1. tungsten tantalum molybdenum phosphide (W2TaMoP4) (#187): GGA-PBE volume 15 Å³ per atom
2. indium gallium aluminum nitride (InGa3Al4N8) (#8), +1% uniaxial strain along [001]: PET-OMAD-S (machine-learned potential) volume 11 Å³ per atom
3. hexagonal YAlO3 (P63/mmc), +4.5% biaxial strain in the (11-20) plane: GGA-PBE volume 13 Å³ per atom [experiment: unstrained YAlO3 (P63/mmc): volume = 12.34 Å³/atom (diffraction)]
4. LaH2F (#191): r²SCAN volume 18 Å³ per atom
5. titanium tungsten niobium oxide (TiW2NbO8) (#47), +1% uniaxial strain along [010]: GGA-PBE volume 11 Å³ per atom
6. hexagonal close-packed niobium: GGA-PBE volume 19 Å³ per atom [experiment: Nb (Im-3m): volume = 17.98 Å³/atom (diffraction)]
7. Ti7C2N5 (#12), C2/m order with 52% unlike pairs: SevenNet-0 (machine-learned potential) volume 10 Å³ per atom
8. ScSi2VO8 (#119): SevenNet-l3i5 (machine-learned potential) volume 10 Å³ per atom
9. Cd4CCl4 (I4/mmm): GGA-PBEsol volume 19 Å³ per atom
10. Co7Pd3 (P3m1): GGA-PBE volume 12 Å³ per atom
11. calcium hafnium cadmium carbide (Ca3Hf3Cd2C2) (#115), +3% biaxial strain in the (001) plane: CHGNet 0.3.0 (machine-learned potential) volume 22 Å³ per atom
12. magnesium oxide (#136): PET-OMAD-S (machine-learned potential) volume 12 Å³ per atom [experiment: MgO (Fm-3m): volume = 9.33 Å³/atom (diffraction)]
13. WTaS2Se2 (#187): optB88-vdW volume 21 Å³ per atom
14. hafnium zirconium tantalum oxide (HfZrTa2O8) (#47): MACE-MPA-0 (machine-learned potential) volume 13 Å³ per atom
15. SrScCu10 intermetallic (#191), at 16 GPa: GGA-PBE volume 13 Å³ per atom
16. Co5Ag2Cu intermetallic (#156): MACE-MPA-0 (machine-learned potential) volume 13 Å³ per atom
17. Li7TaO6 (R3): DFT-LDA volume 9 Å³ per atom
18. lithium zirconium nitride (#164): GGA-PBEsol volume 10 Å³ per atom
19. hexagonal-diamond Ge (P63/mmc), +0.5% uniaxial strain along [11-20]: GGA-PBEsol volume 23 Å³ per atom [experiment: unstrained Ge (Fd-3m): volume = 22.63 Å³/atom (diffraction)]
20. TiCoNi2Al2 intermetallic (#38), at 12 GPa: GGA-PBEsol volume 11 Å³ per atom
21. Th2Cu intermetallic (#140): r2SCAN+rVV10 volume 25 Å³ per atom [experiment: volume = 26.00 Å³/atom (diffraction)]
22. GeSi7 (R3), +2.4% biaxial strain in the (0001) plane: Tersoff (force field) volume 19 Å³ per atom
23. B3 silver bromide, +0.5% biaxial strain in the (001) plane: r²SCAN volume 30 Å³ per atom [experiment: unstrained AgBr (Fm-3m): volume = 24.04 Å³/atom (diffraction)]
24. NbWS2Se2 (#187): optB88-vdW volume 21 Å³ per atom